Computed values

PET-OMAD-S (machine-learned potential) gives LuTaO₄ (No. 13) (biaxial ε∥ = +3%, (001) plane) an atomic volume of 12.9 A^3/atom. Experiment gives unstrained LuTaO4 (P2/c) a volume of 11.92 Å³/atom (diffraction).